Task: estimate the DFT (r2SCAN) result for CaCuP (space group P-6m2).
Answer: atomic volume 18.5 Å3/atom

Task: estimate the DFT (r2SCAN) result for La4AuZn (space group Pnma).
Answer: atomic volume 30.7 Å3/atom

Task: estimate the r2SCAN+rVV10 result for KErS2 (space group R-3m).
Answer: atomic volume 24.9 Å3/atom
Experiment gives it a volume of 25.17 Å³/atom (296 K, diffraction).

Q: What does DFT (r2SCAN) give for Na2SbF6 (space group P42/mnm)?
A: The atomic volume is 14.8 Å3/atom.

Task: estimate the r2SCAN+U result for ziesite (Cu2V2O7).
Answer: atomic volume 13.3 Å3/atom
Experiment gives it a volume of 13.30 Å³/atom (diffraction).

Q: What does DFT (r2SCAN) give for Pd2Tl (space group Pnma)?
A: The atomic volume is 17.4 Å3/atom.

Task: estimate the DFT (r2SCAN) result for K2Li14Zr3O14 (space group Immm).
Answer: atomic volume 10.7 Å3/atom
When K2Li14Zr3O14 (Immm) is measured, the volume is 10.60 Å³/atom (diffraction).

Task: estimate the DFT (r2SCAN) result for V5Ru6Ir (space group Immm).
Answer: atomic volume 13.5 Å3/atom

Task: estimate the DFT (r2SCAN) result for Ca2MgPd4Sn3 (space group P-4m2).
Answer: atomic volume 21.9 Å3/atom

Task: estimate the DFT (r2SCAN) result for TaNb2Au2 (space group I4/mmm).
Answer: atomic volume 17.7 Å3/atom

Task: estimate the DFT (r2SCAN) result for La3Co3In (space group Cmcm).
Answer: atomic volume 23.1 Å3/atom

Q: What does DFT (r2SCAN) give for Ce3V2N6 (space group I4/mmm)?
A: The atomic volume is 12.9 Å3/atom.

Task: estimate the r2SCAN+rVV10 result for CrSnTe4 (space group Imma).
Answer: atomic volume 30.1 Å3/atom

Task: estimate the DFT (r2SCAN) result for HfRuTe (space group F-43m).
Answer: atomic volume 20.5 Å3/atom

Task: estimate the DFT (r2SCAN) result for La2CoZnC (space group P4/mmm).
Answer: atomic volume 21.2 Å3/atom

Q: What does DFT (r2SCAN) give for Sc2MnSnC (space group P4/mmm)?
A: The atomic volume is 17.1 Å3/atom.